Calculated properties

rVV10 run on cubic GeS (space group Fm-3m, #225) finished: volume = 20.9 Å³ per atom [observed: GeS (Pnma): volume 20.54 Å³/atom (diffraction)]